Cs2TlCoF6 [C2/m] by PBE+U → max. atomic spin moment ms 3.250 μ_B
ScGaSb2 [P3m1] by HSE → theoretical smallest valence-to-conduction band gap at the same k-point 1.020 eV
Ga2In3P3As2 [Imm2] by GGA-PBE → average volume per atom 25.2 Å3/atom
W4S5Se3 [Cm], 45% unlike-species pairs, Cm ordering by PBE+D3(BJ) → average volume per atom 18.4 Å3/atom
ZnGa6SiN8 [Pm] by MACE-MPA-0+D3(BJ) (machine-learned potential) → ΔEf -0.67 eV atom⁻¹
La3AlC [Pm-3m], (001) in-plane biaxial strain of -1.5% by PBE+D3(BJ) → average volume per atom 27.1 Å3/atom
TiTa [Cmmm], +2% biaxial strain in the (001) plane by GGA-PBEsol → a-axis lattice constant 3.293 Å, lattice parameter b 4.683 Å, c-axis lattice parameter 4.472 Å, mass density 11.02 g/cm3, avg. NN distance rNN 2.777 Å, shortest Ti–neighbor distance in the first coordination shell 2.777 Å
Cd5SSe4 [R3m], +3% biaxial strain in the (001) plane by GGA-PBEsol → effective mass of electrons 0.06 m_0
Ta4VC5 [R-3m], (0001) in-plane biaxial strain of +1% by GGA-PBE → average volume per atom 11.0 Å3/atom
WNb [Pm-3m] by GGA-PBE → stiffness matrix element C44 67.06 GPa, ν_VRH 0.346, polycrystalline longitudinal sound velocity 5.017 km/s, vt (polycrystal) 2.434 km/s, Debye temperature from elastic constants 317.1 K
Sn3GeSi2N8 [Imm2], [001]–[010] shear strain: +3.38% by LDA → effective mass of electrons 0.19 m_0
Cr4S3OBr4, sheet, +0.5% biaxial strain in its plane by HSE03 → max. atomic spin moment ms 3.101 μ_B
wurtzite CdS [P6_3mc] by r2SCAN+SOC → theoretical band-gap energy 1.62 eV [experimental value: band gap 2.42 eV (bulk)]
CuSbSe2 [R3m], pressure: 1 GPa by GGA-PBE → theoretical band-gap energy 0.00 eV [experimental value: CuSbSe2 (Pnma) at ambient pressure: band gap 1.09 eV (approximate value)]
IrSi2 [Fm-3m], -1.2% uniaxial deformation along [001] by GGA-PBEsol (remark: without LO-TO splitting) → highest phonon wavenumber at q = 0 (without LO–TO splitting) 322 cm⁻¹
TiO2 [P3121], -1% uniaxial strain along [0001] by WC (remark: doubtful: the cells may differ in a second way, such as a distortion that only some of them made, so their differences needn't come from the stated change) → average volume per atom 17.4 Å3/atom [experimental value: unstrained TiO2 (P42/mnm): volume 10.38 Å³/atom (diffraction)]